## Sr4Au2AsP (P2/m), on the lattice of Ba4Au2AsP
HSE06 results
theoretical bandgap: 1.2 eV

## TlAlF4 (P4/mmm)
DD-PBE0 results
theoretical bandgap: 7.2 eV

## cubic CuBC$_{4}$N$_{4}$ (P$\bar{4}$3m, #215), -2.4% biaxial strain in the (001) plane, other dimensions held
r²SCAN+D4 results
theoretical bandgap: 3.6 eV

## PbV2O6 (C222)
HSE06 results
theoretical bandgap: 3.7 eV
measured: PbV2O6 (Pnma): band gap 2.6 eV

## NaCl-type SrSe, -1.2% biaxial strain in the (001) plane
DSH results
theoretical bandgap: 3.7 eV
measured: unstrained SrSe (NaCl type, Fm-3m): optical gap 3.73 eV (300 K, absorption edge)

## orthorhombic TiNbGe (Pmm2, #25)
HISS results
theoretical bandgap: 0.0 eV

## monoclinic InGa$_{2}$Al$_{2}$As$_{5}$ (Cm, #8)
HSE06 results
theoretical bandgap: 1.6 eV

## orthorhombic ordered Nb$_{0.5}$Ta$_{0.5}$Mo$_{2}$ (Cmm2, #35)
HSE06 results
theoretical bandgap: 0.0 eV

## rhombohedral Na$_{4}$BaAs$_{2}$ (R$\bar{3}$m, #166)
HSE06 results
theoretical bandgap: 1.2 eV

## L12 TiPd3 (Pm-3m), +1.5% biaxial strain in the (111) plane
HISS results
theoretical bandgap: 0.0 eV

## trigonal Pd$_{2}$Ga$_{3}$ (P$\bar{3}$m1, #164)
HISS results
theoretical bandgap: 0.0 eV

## α-GeTe, +0.5% uniaxial strain along [1-100]
LDA results
remark: doubtful: the k-points may have missed a band edge, or a crossing of bands
theoretical bandgap: 0.4 eV
measured: unstrained GeTe (R3m): optical gap 0.5 eV